{"formula": "CoAl", "sg": "P4/mmm", "case": "on the lattice of TaAl", "xc": "PBEsol", "mean NN distance [Å]": 2.805, "mean distance between the cobalt site and the 12 closest atoms [Å]": 2.851}
{"formula": "B1 scandium phosphide", "case": "at a pressure of 16 GPa", "xc": "PBEsol", "V/N [A^3/atom]": 16.0, "experiment": "ScP (Fm-3m) at ambient pressure: volume = 18.74 Å³/atom (diffraction)"}
{"formula": "B1 Ga1 P1 Sb1", "sg": "P3m1", "case": "under biaxial strain of +3% in the (0001) plane", "xc": "GLLB-SC", "m_e* [m₀]": 0.25}
{"formula": "Li1 Na7 Se4", "sg": "P-43m", "xc": "PET-OMAD-S (machine-learned potential)", "V/N [A^3/atom]": 25.0}
{"formula": "K1 Li1 Te1", "sg": "P4/nmm", "xc": "r2SCAN+D3(BJ)", "formation energy from the elements [eV per atom]": -1.28}
{"formula": "matlockite-type BaFCl", "sg": "P4/nmm", "case": "at a pressure of 6 GPa", "xc": "LDA", "calculated minimum direct energy gap [eV]": 4.845}
{"formula": "Ag3 Sn1", "sg": "Pm-3m", "xc": "r2SCAN+D3(BJ)", "DOS near E_F (about ±0.2 eV) [states/eV per atom]": 0.280}
{"formula": "Ag2 Al1 Cu1", "sg": "P3m1", "xc": "PET-OMat-S (machine-learned potential)", "G_VRH [GPa]": 24.14, "Young's modulus (Voigt–Reuss–Hill average) [GPa]": 66.95, "stiffness matrix element C11 [GPa]": 127.9, "stiffness matrix element C12 [GPa]": 90.04, "stiffness matrix element C13 [GPa]": 71.95, "stiffness matrix element C33 [GPa]": 166.6}